DFT results

crystal	space group	system	functional	remark	V/N [A^3/atom]	expt.
Hf2SiGeO8	I-4m2	-	HSE06	-	11.1	-
RbMnP	P4/nmm, no. 129	-	LDA	-	25.2	-
Ta2CoAl4	Cm	-	HSE12s	-	15.6	-
Sc3Hf2NbIr6	Cmmm, no. 65	-	BEEF-vdW	-	17.1	-
ZrTaV4	Cm, no. 8	-	HSE06	-	15.5	-
Cu2InAlO4	P2/m, no. 10	+1% (100) biaxial strain	SevenNet-l3i5 (machine-learned potential)	-	12.2	-
pyrite-type SiN2	-	+2.4% (001) biaxial strain	HSE06	-	7.5	-
Ca3ScAu4	P4/mmm, no. 123	-	PBEsol	-	21.7	-
W3VS6Se2	P3m1, no. 156	at 2 gigapascals	r2SCAN+D3(BJ)	-	17.8	-
AuSe	I4/m, no. 87	-	SevenNet-0 (machine-learned potential)	-	27.6	AuSe (C2/m): volume = 23.11 Å³/atom (diffraction)
Li5NI2	Immm	-	r2SCAN	-	20.2	-
Ag3HfF7	Cm, no. 8	-	SevenNet-0 (machine-learned potential)	-	15.8	-
VIr4Co3	I4/mmm, no. 139	-	r2SCAN	doubtful	12.8	-
C16H14IN3S2	P1	at 3 GPa	rVV10	-	9.7	-
Rb2KNb3O9	P3m1, no. 156	-	r2SCAN	-	13.5	-
RhCuAl4	C2/m	-	LDA	-	13.7	-
Ag3Cd2F7	I4/mmm, no. 139	at 16 gigapascals	MACE-MPA-0 (machine-learned potential)	-	13.6	-
C6Cl2N2S4	P21/c	+1.2% biaxial strain in the (001) plane	r2SCAN+D3(BJ)	-	17.0	unstrained C6Cl2N2S4 (P21/c): volume = 16.90 Å³/atom (293 K, diffraction)
Fe2PtB2	P4/mbm, no. 127	-	SevenNet-0 (machine-learned potential)	doubtful: it relaxed to a cell whose proportions differ from the given one's by over 8%	10.0	-
cubic perovskite SrFeO3	Pm-3m	-	PET-OMat-S (machine-learned potential)	-	11.9	-
Sn2GePb	I-42d, no. 122	uniaxial [001] strain of +0.75%	SevenNet-0 (machine-learned potential)	-	35.7	-
MgCdCoAs2O8	P1, no. 1	-	MACE-MPA-0 (machine-learned potential)	-	13.5	-
Hf2ZrCo4Ge2Si2	Immm	-	r2SCAN	-	14.1	-
Si7C	Pm, no. 6	at 7.5 gigapascals	GFN1-xTB (tight binding)	-	17.7	-
NaH6PO6	P212121, no. 19	at 7.5 gigapascals	SevenNet-0 (machine-learned potential)	-	8.1	NaH6PO6 (P212121) at ambient pressure: volume = 9.77 Å³/atom (diffraction)
SnSi6CGe6	Cm, no. 8	-	PET-OMAD-S (machine-learned potential)	-	19.9	-
SiGe	I-4m2	-	AM05	-	16.6	-
Zr2Ni4GaSb	P-3m1, no. 164	-	PBEsol	-	14.9	-
Be2ZnCd2SSe4	Cc, no. 9	P1 ordering, 58% unlike pairs	r2SCAN	-	21.9	-
Zr2WAg	P4/mmm	-	N12	-	19.3	-
Ca2Au5Al2	P4/mmm	-	PET-OMAD-S (machine-learned potential)	-	19.9	-
Co4Ni3Pt	P2/m, no. 10	-	EAM (force field)	-	11.4	-